Simulation summary

PBEsol run on perovskite MgGeO3 (Pnma), -3% uniaxial strain along [001] finished: mean electron effective mass = 0.39 electron masses
PBE+D3(BJ) run on hexagonal ordered W0.5Mo0.5Se2 (P-6m2), +3% biaxial strain parallel to (0001) finished: volume = 21 Å³ per atom
PBE run on InSb, +2% biaxial strain parallel to (001) finished: volume = 38 Å³ per atom [expt.: unstrained InSb (F-43m): volume = 33.85 Å³/atom (diffraction)]
GFN1-xTB (tight binding) run on SiGe (P3m1), +0.75% biaxial strain in the (0001) plane finished: volume = 23 Å³ per atom
PBEsol run on monoclinic AlGa6InN8 (Pm), -0.5% biaxial strain parallel to (010) finished: volume = 12 Å³ per atom
MACE-MPA-0 (machine-learned potential) run on tetragonal TaLuO4 (I-4m2) finished: lowest optical phonon at the zone centre (negative if imaginary) = 59.66 cm⁻¹
r2SCAN run on NiAuSn8 (C222) finished: volume = 24 Å³ per atom
PBEsol run on YScO3 (P3m1), on the lattice of InScO3 finished: static dielectric constant = 19 [expt.: YScO3 (amorphous): static permittivity = 17 (film)]
GFN1-xTB (tight binding) run on Ge3Sn (P-4m2) finished: shear modulus (Hill average) = 27.33 GPa, Young's modulus (Hill average) = 72.42 GPa, elastic constant C11 = 107.3 GPa, elastic constant C12 = 44.70 GPa, elastic constant C13 = 55.76 GPa, elastic constant C33 = 93.86 GPa
HSE06 run on TiBiFe2O6 (R3), at 3 GPa (remark: not the ground state) finished: largest spin moment on one atom = 3.959 μB
MACE-MPA-0 (machine-learned potential) run on SrTiO3 (P63/mmc) finished: formation energy = -3.3 eV per atom [expt.: SrTiO3 (Pm-3m): formation enthalpy = -398.9 kcal/mol]
PW91 run on Fe3CoB4 (Pm) finished: net magnetic moment = 0.4 μB per atom
HSE06 run on orthorhombic TaLiO3 (Cmcm), -3% biaxial strain parallel to (100) finished: computed smallest direct gap = 5.437 eV [expt.: unstrained TaLiO3 (R3c): smallest direct gap = 4.9 eV (298 K)]
HSEsol run on SnTiF8, atomically thin sheet, biaxial in-plane strain ε = +2% finished: computed band gap = 6.0 eV
PBEsol run on CoC2N2S2, atomically thin sheet, uniaxial strain εyy = +3%, y in-plane and ⊥ shortest lattice vector finished: net magnetic moment = 0.1 μB per atom
PBEsol run on CsICl2 (R-3m) finished: formation energy = -1.3 eV per atom [expt.: formation enthalpy = -511 kJ/mol (powder, reaction calorimetry with aqueous silver nitrate)]
r2SCAN+SOC run on CuAu-ordered GaSb0.5As0.5, +1% biaxial strain parallel to (001) finished: energy relative to the unstrained cell = 1.680 meV/atom, mean in-plane stress, positive in tension = 1.011 GPa
LDA run on orthorhombic MoMnO4 (Cmmm), +0.5% biaxial strain parallel to (010) finished: net magnetic moment = 0.4 μB per atom
PBEsol run on hexagonal Al3Co2Sm (P6/mmm) (remark: doubtful: the run may have ended in a false, metastable or unconverged electronic or spin state) finished: net magnetic moment = 1.0 μB per atom
PBEsol run on trigonal TiCuPSb (P3m1), pressure: 2 GPa finished: lattice constant a = 3.462 Å, lattice constant c = 6.420 Å, density = 6.584 g/cm³, mean distance to the nearest neighbour = 2.459 Å, mean distance from the Cu site to its 7 nearest neighbours = 2.537 Å
PBEsol run on WC-type MoN (P-6m2), +2.4% biaxial strain in the (0001) plane, other dimensions held finished: density of states within about 0.2 eV of the Fermi level = 0.567 states/eV per atom, mean Fermi velocity = 6.007 10⁵ m/s, energy relative to the unstrained cell = 27.79 meV/atom, mean in-plane stress, positive in tension = 17.78 GPa
PBE run on monoclinic PdIrGeSi (Pm) finished: density of states within about 0.2 eV of the Fermi level = 0.198 states/eV per atom
PET-MAD-S 1.6 (machine-learned potential) run on Li2AgSn (F-43m), at 5 GPa finished: volume = 16 Å³ per atom [expt.: Li2AgSn (F-43m) at ambient pressure: volume = 17.58 Å³/atom (diffraction)]
MACE-MPA-0 (machine-learned potential) run on trigonal ScGaO3 (P3m1) finished: formation energy = -2.7 eV per atom